TASK run on CaPdAgGa (R3m), on the lattice of CaPdCuGa finished: DOS near EF (about ±0.2 eV) = 0.420 states/eV per atom, average Fermi velocity = 7.994 10⁵ m/s
MACE-MPA-0+D3(BJ) (machine-learned potential) run on cubic BeTe (F-43m, no. 216), shear strain of +0.75% between the [110] and [001] directions (remark: without LO-TO splitting) finished: highest optical phonon frequency at Γ = 483 cm⁻¹; vs expt.: BeTe (F-43m): highest zone-centre phonon 461 cm⁻¹ (film, Raman scattering)
DFT-r2SCAN run on tetragonal Ga2CoNb (P4/mmm, no. 123) finished: volume = 14.0 A^3/atom
DFT-PBEsol run on Tl2AlH5 (P4/mmm) finished: average electron effective mass = 0.23 m_e
DFT-HSE06 run on RuGa3 (P42/mnm) finished: E_form = -0.52 eV per atom
GAM run on monoclinic SnHf3O8 (C2/m, no. 12) finished: volume = 12.7 A^3/atom
MACE-MPA-0 (machine-learned potential) run on tetragonal Hf4CB3 (P4/mmm, no. 123) (remark: without LO-TO splitting) finished: highest optical phonon frequency at Γ = 499 cm⁻¹
DFT-PBEsol run on hexagonal Al5Zr4B3 (P-6m2, no. 187) finished: bulk modulus B = 140 GPa
SevenNet-l3i5 (machine-learned potential) run on hexagonal Rh2Cr (P63/mmc, no. 194), +1% biaxial strain parallel to (11-20) finished: E(ε) − E(0) = 2.377 meV per atom, average in-plane stress (tensile positive) = 2.888 GPa
DFT-HSE06 run on cubic NbScCaBaO6 (F-43m, no. 216) finished: calculated Eg = 4.25 eV
r2SCAN+D3(BJ) run on Pt2Se3Te (P3m1), -1% uniaxial strain along [1-100] finished: lowest optical phonon frequency at Γ (imaginary shown as negative) = 33.30 cm⁻¹
DFT-HSE06 run on trigonal Cd5MgSe2Te4 (P3m1, no. 156) finished: calculated Eg = 1.29 eV
DFT (LDA) run on fcc Ir (Fm-3m), -1.5% uniaxial strain along [111] finished: in-plane ρλ product = 3.614 10⁻¹⁶ Ω m², c-axis resistivity–mean free path product = 3.792 10⁻¹⁶ Ω m², E(ε) − E(0) = 6.877 meV per atom, uniaxial stress (tension positive) = -10.53 GPa
DFT-r2SCAN run on tetragonal Al3VMn2 (P4/mmm, no. 123) finished: volume = 13.7 A^3/atom
DFT-PBEsol run on tetragonal GaCd2LiS4 (I-42m, no. 121), +3% biaxial strain parallel to (001) finished: volume = 22.5 A^3/atom
DFT-r2SCAN run on tetragonal GePtO4 (I41md, no. 109) finished: lowest optical phonon frequency at Γ (imaginary shown as negative) = 71.22 cm⁻¹